First-principles data

According to GGA-PBEsol, PtGaSi in F-43m, no. 216 (remark: doubtful: two programs disagree under PBEsol) has an electron-phonon coupling strength λ of 0.681.
At the r²SCAN level, TiVC in Pmn21 shows an electron-phonon coupling strength λ of 0.357 and an electron mean free path λ (300 K) of 4.796 nm.
According to r²SCAN, TaTiCN in Imm2, no. 44 has an electron-phonon coupling strength λ of 0.982 and an electron mean free path λ (300 K) of 2.003 nm.
At the r²SCAN level, NbTiSi<sub>4</sub> in Amm2, no. 38 shows an electron-phonon coupling strength λ of 0.463 and an electron mean free path λ (300 K) of 5.482 nm.
At the r²SCAN level, TiW<sub>3</sub>Si<sub>8</sub> in Pmmm, no. 47 shows an electron-phonon coupling strength λ of 0.218 and an electron mean free path λ (300 K) of 12.69 nm.
At the r²SCAN level, Ta<sub>2</sub>Nb<sub>2</sub>CN in Imm2, no. 44 (constrained to the Ta<sub>2</sub>Mo<sub>2</sub>CN lattice) shows an electron-phonon coupling strength λ of 1.246 and an electron mean free path λ (300 K) of 1.693 nm.
At the r²SCAN level, AuPt<sub>3</sub> in Pmmm, no. 47 shows an electron-phonon coupling strength λ of 0.436 and an electron mean free path λ (300 K) of 6.739 nm.
According to r²SCAN, Ti<sub>2</sub>MoAl in Fm-3m, no. 225 has an electron-phonon coupling strength λ of 0.417 and an electron mean free path λ (300 K) of 4.027 nm.
According to GGA-PBEsol, TiNb<sub>5</sub>N<sub>3</sub> in Cm, no. 8 has an electron-phonon coupling strength λ of 0.291 and an electron mean free path λ (300 K) of 7.600 nm.
According to GGA-PBEsol, NbMo in Cmmm, no. 65 has an electron-phonon coupling strength λ of 0.310 and an electron mean free path λ (300 K) of 14.47 nm.
At the GGA-PBEsol level, WNbC<sub>2</sub> in Amm2, no. 38 (constrained to the WMoC<sub>2</sub> lattice) shows an electron-phonon coupling strength λ of 0.590 and an electron mean free path λ (300 K) of 4.272 nm.
According to GGA-PBEsol, Sc<sub>3</sub>S<sub>4</sub> in I4/mmm, no. 139 (ε<sub>biax</sub> = +1.6% in the (100) plane, all other strains zero) has an electron-phonon coupling strength λ of 0.268 and an electron mean free path λ (300 K) of 8.902 nm.
According to r²SCAN, Ti2GeSi in Pmma has an electron-phonon coupling strength λ of 0.162 and an electron mean free path λ (300 K) of 12.71 nm.
According to r²SCAN, Sc3InB4 in Pmmm has an electron-phonon coupling strength λ of 0.317 and an electron mean free path λ (300 K) of 8.718 nm.
At the r²SCAN level, TaRuPtCu in Pmmm, no. 47 shows an electron-phonon coupling strength λ of 0.107 and an electron mean free path λ (300 K) of 31.42 nm.
At the GGA-PBEsol level, ordered Ta<sub>0.5</sub>Nb<sub>0.5</sub>B<sub>2</sub> in Pmmm, no. 47 (m/n superlattice, m = 1, n = 1) shows an electron-phonon coupling strength λ of 0.762 and an electron mean free path λ (300 K) of 7.026 nm.
In the lab, Ta0.5V0.5 (alloy, Im-3m) shows an electron–phonon coupling constant of 0.558 (by McMillan's formula, McMillan formula). According to GGA-PBEsol, TaV in Pm-3m, no. 221 (m/n superlattice, m = 1, n = 1) has an electron-phonon coupling strength λ of 1.144 and an electron mean free path λ (300 K) of 2.346 nm.
At the r²SCAN level, TaNbNi in Fmmm, no. 69 shows an electron-phonon coupling strength λ of 0.690 and an electron mean free path λ (300 K) of 2.193 nm.
At the r²SCAN level, RhPtZnCd in Pmmm, no. 47 shows an electron-phonon coupling strength λ of 0.130 and an electron mean free path λ (300 K) of 30.87 nm.
According to r²SCAN, ordered Nb<sub>0.5</sub>Ta<sub>0.5</sub>W<sub>2</sub> in Cmmm, no. 65 has an electron-phonon coupling strength λ of 0.162 and an electron mean free path λ (300 K) of 26.57 nm.
At the r²SCAN level, Ti<sub>2</sub>Al<sub>5</sub> in C2/m, no. 12 shows an electron-phonon coupling strength λ of 0.305 and an electron mean free path λ (300 K) of 5.935 nm.
At the r²SCAN level, HfTaMo<sub>4</sub> in Cmmm, no. 65 (constrained to the TiTaMo<sub>4</sub> lattice) shows an electron-phonon coupling strength λ of 0.223 and an electron mean free path λ (300 K) of 18.05 nm.
At the r²SCAN level, TiAl6 in C2/m shows an electron-phonon coupling strength λ of 0.699 and an electron mean free path λ (300 K) of 4.550 nm.
According to r²SCAN, Ta3W5 in Pmm2 has an electron-phonon coupling strength λ of 0.677 and an electron mean free path λ (300 K) of 3.205 nm.
According to r²SCAN, RuAl3 in Cmcm has an electron-phonon coupling strength λ of 0.444 and an electron mean free path λ (300 K) of 6.812 nm.
At the GGA-PBEsol level, VW<sub>3</sub> in Immm, no. 71 (constrained to the TaW<sub>3</sub> lattice) shows an electron-phonon coupling strength λ of 0.188 and an electron mean free path λ (300 K) of 20.30 nm.
According to GGA-PBEsol, Hf<sub>2</sub>RuPd in Fm-3m, no. 225 (remark: doubtful: two programs disagree under PBEsol) has an electron-phonon coupling strength λ of 0.651.
At the r²SCAN level, Zn<sub>6</sub>In<sub>2</sub>N in Fm-3m, no. 225 shows an electron-phonon coupling strength λ of 0.852 and an electron mean free path λ (300 K) of 5.593 nm.
According to r²SCAN, LaScNi<sub>2</sub>Al<sub>4</sub> in Amm2, no. 38 has an electron-phonon coupling strength λ of 0.876 and an electron mean free path λ (300 K) of 3.376 nm.
According to r²SCAN, TiWC in Cm has an electron-phonon coupling strength λ of 0.348 and an electron mean free path λ (300 K) of 4.660 nm.
According to r²SCAN, Cu<sub>7</sub>Ga in Fm-3m, no. 225 has an electron-phonon coupling strength λ of 0.189 and an electron mean free path λ (300 K) of 24.07 nm.
At the r²SCAN level, Ag3Al5 in Amm2 shows an electron-phonon coupling strength λ of 0.399 and an electron mean free path λ (300 K) of 12.24 nm.